Calculated properties

Ca3AsSb (space group Pmm2), -1% (001) biaxial strain; PBE; calculated band gap 0.71 eV
γ-YDS; PBE; volume 13.2 Å³ per atom [experiment: Y2Si2O7 (C2/m): volume 12.92 Å³/atom (280 K, diffraction)]
Y3Sc2InN6 (space group Cm), -1.5% (010) biaxial strain; LDA; calculated band gap 0.48 eV
ScAl2N3 (space group P3m1); SCAN; volume 11.7 Å³ per atom
Nb3TiC3Si (space group P3m1); PBEsol; density of states within about 0.4 eV of the Fermi level 0.393 states/eV per atom
In3Ga2P4As (space group R3m), +0.75% uniaxial strain along [0001]; PBE; mean transverse strain -0.150 %
HfZrO4 (space group P-421m); r2SCAN; volume 12.6 Å³ per atom
ordered Hf0.5Ti0.5O2 (space group P21212); r2SCAN; volume 11.2 Å³ per atom
zinc silicon nitride (ZnSiN2) (space group P-6m2), external pressure of 3 GPa; r2SCAN+rVV10; change in volume -3.711 %
stannous oxide (SnO), 2D form; PBE; ionization potential 5.25 eV
hexagonal boron nitride, +1.5% [1-100] uniaxial strain; LDA; volume 8.9 Å³ per atom [experiment: unstrained BN (P63/mmc): volume 9.04 Å³/atom (diffraction)]
MnCoB8 (space group P2/m); PBEsol; density of states within about 0.2 eV of the Fermi level 0.394 states/eV per atom; spin polarisation near the Fermi level -3.42 %; largest spin moment on one atom 0.565 μB
MgY2H8, 2D form; HSEsol; calculated band gap 3.90 eV
BaSrCu2O4 (space group Amm2), +1.6% uniaxial strain along [100]; MACE-MPA-0 (machine-learned potential); energy relative to the unstrained cell 1.760 meV/atom; uniaxial stress, positive in tension 2.181 GPa
PbBi2HfO6 (space group R32), external pressure of 6 GPa; HSE06; calculated smallest direct gap 1.596 eV
BeZn3S4 (space group P3m1); PBE; volume 18.8 Å³ per atom